First-principles data

Task: estimate the r²SCAN result for the intermetallic TaIr₂Cu(100) surface (I4/mmm) (d_slab = 7.9 Å) (remark: doubtful).
Answer: near-Fermi-level density of states (DOS, window half-width ≈ 0.2 eV) 0.695 states/eV per atom

Q: What does r²SCAN give for the intermetallic Y₃ZnGa₂(10-10) surface (P-3m1) (d_slab = 4.3 Å) (remark: doubtful)?
A: The near-Fermi-level density of states (DOS, window half-width ≈ 0.2 eV) is 0.731 states/eV per atom.

Q: What does r²SCAN give for HfTiGe (hafnium titanium germanide) (P4/nmm)?
A: The a is 3.797 Å and the length of lattice vector c is 7.347 Å.

Task: estimate the PBEsol result for Al₂MoO₆ (aluminum molybdenum oxide) (P4₂/mnm).
Answer: Debye temperature ΘD from the average sound velocity 804.0 K

Task: estimate the PBEsol result for the (110) surface of TiMnRhGe (titanium manganese rhodium germanide) (F-43m) (d_slab = 8.4 Å).
Answer: mean nearest-neighbour (NN) spacing 2.499 Å, slab thickness between the outermost nuclei 6.561 Å and minimum interatomic distance 2.476 Å

Q: What does MVS give for Ge₃Si₆C (Imm2) (remark: doubtful: the average over energy may be far from the value at the Fermi level itself, and can even change the other way)?
A: The near-Fermi-level density of states (DOS, window half-width ≈ 0.4 eV) is 0.038 states/eV per atom.

Q: What does r²SCAN give for Al₃N₂P (Cmc2₁)?
A: The polycrystalline shear modulus in the Voigt-Reuss-Hill approximation is 89.98 GPa, the VRH Young's modulus is 226.8 GPa, the ν (Hill average) is 0.261, the Vickers hardness (empirical model) is 13.59 GPa, the polycrystalline longitudinal sound velocity is 9.647 km/s and the aggregate shear-wave velocity VS is 5.489 km/s.

Task: estimate the BEEF-vdW result for the intermetallic CoPt₃(100) surface (I4/mmm) (d_slab = 7.6 Å).
Answer: near-Fermi-level density of states (DOS, window half-width ≈ 0.2 eV) 1.347 states/eV per atom, spin polarization ratio near the Fermi energy -45.12 % and max. atomic spin moment ms 2.085 Bohr magnetons

Task: estimate the PBEsol result for the wolframite-type VFeO₄(001) surface (d_slab = 7.1 Å) (remark: not the ground state).
Answer: ionization energy 5.97 eV

Task: estimate the r²SCAN result for a neutral Al-on-As antisite (site 2 of 2) in Al7As4Sb3 (Imm2) (28-atom cell).
Answer: calculated largest eigenvalue gap in the neighborhood of the Fermi level 0.555 eV and calculated electronic gap between occupied and empty levels 0.000 eV
Experiment gives Al7As4Sb3 (alloy, F-43m) a band gap of 1.64 eV (film, photocurrent spectrum).

Task: estimate the r²SCAN result for the intermetallic YbAgBi(10-10) surface (P6₃mc) (d_slab = 8.3 Å).
Answer: surface formation energy 0.84 J/m2

Task: estimate the HSE06 result for the (010) surface of SrAu2SnSe4 (I222) (11.8 Å film).
Answer: calculated VBM–CBM gap 1.49 eV

Q: What does PBEsol give for Ti₃Se (titanium selenide) (Pm-3n)?
A: The V/N is 15.2 Å^3/atom.

Q: What does PBEsol give for a neutral Si-on-Co antisite in ScRhCoSi2 (I-4m2) (25-atom cell, from the pure elements)?
A: The E_f is 1.30 eV.

Task: estimate the HSE06 result for a slab model of the (11-20) surface of intermetallic TiAuAl (about 9 Å thick, with indium in place of the outermost aluminum).
Answer: calculated VBM–CBM gap 0.00 eV

Task: estimate the SCAN0 result for the point defect Ru_Ir in NaBaIrH₆ (sodium barium iridium hydride) (F-43m) (on 1 of 4 sublattice sites).
Answer: total spin magnetic moment of the cell 1 Bohr magnetons and max. atomic spin moment ms 0.949 Bohr magnetons